Simulation summary

MgVO₃ (magnesium vanadium oxide) in #63, point defect Se_Mg, 1/8 substitution by PBEsol+DMFT → largest lasting moment of a d shell in the paramagnet 1.016 μB, largest instantaneous moment of a d shell 1.617 μB
KAuS₃ (potassium gold sulfide) in #15, (001) surface plane, film 3.4 angstroms in thickness by HISS → theoretical band gap 3.72 eV
Ti₄Co₇Ge₃Si₃ in #160 by HSE → density of states within about 0.4 eV of the Fermi level 0.617 states/eV per atom
intermetallic Y₅PtZn₄ in #123, (110) surface plane, film 5.0 angstroms in thickness by PET-OMAD-S (machine-learned potential) → surface energy 1.04 J/m2
BaRu₂Ge₂ (barium ruthenium germanide) in #70, (100) surface plane, film 6.3 angstroms in thickness by r2SCAN+SOC → work function 3.70 eV
In4GaTe3Se2 in R-3m, (11-20) surface, 8.4 Å film by r²SCAN → density of states within about 0.2 eV of the Fermi level 0.261 states/eV per atom
LaIrSbO₆ in #149, (112̄0) surface plane, film 10.6 angstroms in thickness by HSE → net moment 0.11 μB/atom
Sc₄SbTe₃ in #139, (100) surface plane, film 14.5 angstroms in thickness by HSE (remark: doubtful: it includes the strain energy of another functional's geometry) → surface energy 0.35 J/m2
Ba₃SrFe₂O₉ (barium strontium iron oxide) in #164, point defect V_O⁰ (6-fold site), relative to the pure elements, supercell of 45 atoms by HSE (remark: not the ground state; doubtful: it includes the strain energy of another functional's geometry) → defect formation energy -0.53 eV
WSi₄C₅ in #160, point defect Ga_Si (site 4 of 4), 1/16 substitution by GGA-PBEsol (remark: doubtful: the cells may differ in a second way, such as a distortion that only some of them made, so their differences needn't come from the stated change) → density of states within about 0.4 eV of the Fermi level 0.224 states/eV per atom
YSO in Cmce, (110) surface, 5.1 Å film by HISS+SOC → theoretical band gap 3.86 eV
InAl3P4 in Pm, neutral H interstitial, 32-atom cell, from the pure elements by HSE (remark: doubtful: it includes the strain energy of another functional's geometry) → defect formation energy 1.95 eV
Pt2Ni3Pd3Ge4Si4 in I4mm by vdW-DF-C09 (remark: doubtful: it includes the strain energy of another functional's geometry) → energy of mixing from PtNi3Ge2Si2 and PtPd3Ge2Si2 in the Pmm2 structure 18.17 meV/atom
ordered Cd₀.₅Zn₀.₅S in #31, (100) surface plane, film 7.9 angstroms in thickness by r²SCAN → ionization energy 6.39 eV
CaRh₄P₃ (calcium rhodium phosphide) in #123, point defect Pt_Rh, 1/16 substitution by r²SCAN → density of states within about 0.4 eV of the Fermi level 0.375 states/eV per atom
Pd₅CuSe₈ (palladium copper selenide) in #119, point defect Cu_Pd⁰ (6-fold site), supercell of 28 atoms by r²SCAN → mean outward shift of the defect site's first shell of neighbours -0.023 Å, largest shift of a host atom 0.055 Å
intermetallic Sc₈Au₆InSn in #12 by PET-OMAD-S (machine-learned potential) → volume 19.6 Å³/atom
Mg₂Rh₅AlB₂ (magnesium rhodium aluminum boride) in #127, point defect Ni_Rh (4-fold site), 10% Ni doping by HSE → density of states within about 0.4 eV of the Fermi level 0.201 states/eV per atom
Ni₃Bi₂Te₂ (nickel bismuth telluride), (001)-oriented slab, approximately 12 Å thick, indexed in the ordered unit cell, with P on the outermost Bi sites by GGA-PBEsol → density of states within about 0.2 eV of the Fermi level 0.687 states/eV per atom
SrFeB (strontium iron boride) in #129 by PET-OMat-S (machine-learned potential) → volume 20.5 Å³/atom
beta-InSe, point defect Ga_In, 1/16 substitution by HSE06+D3(BJ) → theoretical widest gap near the Fermi level 1.256 eV, theoretical gap between filled and empty levels 1.256 eV; vs observed: undoped InSe (P63/mmc): band gap = 1.34 eV (12 K, photoluminescence)
Sr2TaNbO6 in P4/mmm, neutral Ta vacancy, 40-atom cell by r²SCAN → density of states within about 0.4 eV of the Fermi level 0.153 states/eV per atom
intermetallic Au₂SnBi in #59, (100) surface plane, film 4.4 angstroms in thickness by vdW-DF3-opt1 → density of states within about 0.2 eV of the Fermi level 0.426 states/eV per atom
Y5NiAu4 in P4/mmm, (101) surface, 13.8 Å film by HSE → density of states within about 0.2 eV of the Fermi level 0.547 states/eV per atom
Na3InP2O8 in C2/m, neutral He interstitial, 42-atom cell, from the pure elements by SevenNet-0 (machine-learned potential) → defect formation energy 0.62 eV
HfSn₃S₄Se₄ in #8, isolated sheet, 1-layer by rVV10 (remark: doubtful) → ionization energy 6.35 eV
PdNi2AuIn6 in Pm by r²SCAN → energy of formation -0.28 eV/atom
Zr5BN4 in I4/m, Ta substituting for Zr (next to 1 B and 5 N), 1 in 15 by GAM → density of states within about 0.4 eV of the Fermi level 0.298 states/eV per atom
Zr₂Nb₂CN₃ in #160, (112̄0) surface plane, film 7.9 angstroms in thickness by SevenNet-0 (machine-learned potential) → surface energy 1.93 J/m2
CaNi₄Si₂ (calcium nickel silicide) in #136, (001) surface plane, film 3.6 angstroms in thickness by MACE-MPA-0 (machine-learned potential) → surface energy 1.64 J/m2
CuAgZnSiSe2Te2 in C2 by PET-OMAD-S (machine-learned potential) → volume 24.8 Å³/atom
intermetallic Ag₃Al in #187, (112̄0) surface plane, film 8.7 angstroms in thickness by HSE (remark: doubtful: it includes the strain energy of another functional's geometry) → surface energy 0.95 J/m2